formula  symmetry  case  method  result  measured
Ba1 O12 Se4 Y2  P-1  gap: HSE06, wavelength: 589, thickness: 500  an independent-particle absorption spectrum (r²SCAN, shifted to HSE06's gap)  theoretical absorption onset offset E_onset − E_g 0.05 eV; n(589 nm) 1.78; 589 nm birefringence 0.109  -
Ga1 N1 O2 Zn2  Cmc2₁  -  an independent-particle absorption spectrum (r²SCAN, shifted to HSE06's gap)  theoretical absorption onset offset E_onset − E_g 0.05 eV; 589 nm birefringence 0.037; n(589 nm) 2.14  -
As2 Cs1 Te4  P-1  -  an independent-particle absorption spectrum (r²SCAN+rVV10, shifted to HSE06's gap)  theoretical absorption onset offset E_onset − E_g 0.09 eV; 589 nm birefringence 0.892; n(589 nm) 4.01  -
wolframite-type MgWO4  P2/c  gap: HSE06, wavelength: 1000, thickness: 500  an independent-particle absorption spectrum (r²SCAN, shifted to HSE06's gap)  theoretical absorption onset offset E_onset − E_g 0.09 eV; n(1000 nm) 2.10; 1000 nm birefringence 0.102  refractive index = 2.0478 (at 633 nm, middle principal value, prism coupler)
Be2TeSe  I-42d  -  an independent-particle absorption spectrum (r²SCAN, shifted to HSE06's gap)  theoretical absorption onset offset E_onset − E_g 1.19 eV; 589 nm birefringence 0.003; n(589 nm) 2.63  -
O8 Sn1 Ti3  P2  -  an independent-particle absorption spectrum (r²SCAN, shifted to HSE06's gap)  theoretical absorption onset offset E_onset − E_g 0.27 eV; 589 nm birefringence 0.145; n(589 nm) 2.36  -
rhombohedral FeF₃  R-3c  gap: HSE06, wavelength: 589, thickness: 500  an independent-particle absorption spectrum (r²SCAN+rVV10, shifted to HSE06's gap)  theoretical absorption onset offset E_onset − E_g 0.00 eV; n(589 nm) 1.65; 589 nm birefringence 0.021  refractive index = 1.54 (rhombohedral, single crystal, at 525 nm)
Ga2 Te3  Cc  -  an independent-particle absorption spectrum (r²SCAN, shifted to HSE06's gap)  theoretical absorption onset offset E_onset − E_g 0.52 eV; 589 nm birefringence 0.408; n(589 nm) 3.98  -